{"formula": "La1 Pb2 Pd1 Si1", "sg": "I4mm", "xc": "hybrid DFT (HSE06)", "formation enthalpy [eV atom⁻¹]": -0.53}
{"formula": "Cu1 In1 Y1", "sg": "P6_3/mmc", "xc": "PET-OMAD-S (machine-learned potential)", "mean atomic volume [Å³/atom]": 20.8}
{"formula": "Al1 As1 Ga2 Sb2", "sg": "P3m1", "case": "+0.75% uniaxial strain along [0001]", "xc": "DFT (LDA)", "electronic density of states near the Fermi level (within about 0.2 eV) [states/eV per atom]": 0.036, "energy difference ΔE with respect to the unstrained lattice [meV atom⁻¹]": 0.485, "uniaxial stress (tension positive) [GPa]": 0.822}
{"formula": "ordered Na0.5Li1.5BF5", "sg": "C2/m", "case": "+1% biaxial strain in the (001) plane", "xc": "BEEF-vdW", "energy difference ΔE with respect to the unstrained lattice [meV atom⁻¹]": 0.207, "average in-plane normal stress (+ tensile, − compressive) [GPa]": 0.805}
{"formula": "Ba1 Ca2 Mg1 O1", "sg": "P4/mmm", "xc": "hybrid DFT (HSE06)", "mean atomic volume [Å³/atom]": 28.0}
{"formula": "La3Bi6SbAs2", "sg": "C2/m", "xc": "DFT-PBEsol", "formation enthalpy [eV atom⁻¹]": -0.61}
{"formula": "ordered Hf0.5Zr0.5Mo2", "sg": "F-43m", "case": "on the lattice of HfZrCo4", "xc": "DFT (r2SCAN)", "electronic density of states near the Fermi level (within about 0.2 eV) [states/eV per atom]": 0.525}
{"formula": "ZrIr7", "sg": "Fm-3m", "xc": "rVV10", "calculated band-gap energy [eV]": 0.00}
{"formula": "tetragonal zircon BVO", "sg": "I4_1/amd", "case": "+4.5% uniaxial strain along [001]", "xc": "DFT-PBEsol", "remark": "without LO-TO splitting", "ω_max(Γ) [1/cm]": 851, "experimental value": "unstrained BiVO4 (I41/amd): highest zone-centre phonon = 858 cm⁻¹ (Raman)"}
{"formula": "NaGaO2 (sodium gallate)", "sg": "R-3m", "case": "on the lattice of CuGaO2", "xc": "hybrid DFT (HSE06)", "calculated band-gap energy [eV]": 3.28}
{"formula": "Al1 P1 Pt5", "sg": "P4/mmm", "xc": "OFR2", "electronic density of states near the Fermi level (within about 0.2 eV) [states/eV per atom]": 0.145}
{"formula": "Ga4 Hg1 Sb4 Te1", "sg": "R3m", "xc": "hybrid DFT (HSE06)", "formation enthalpy [eV atom⁻¹]": -0.25}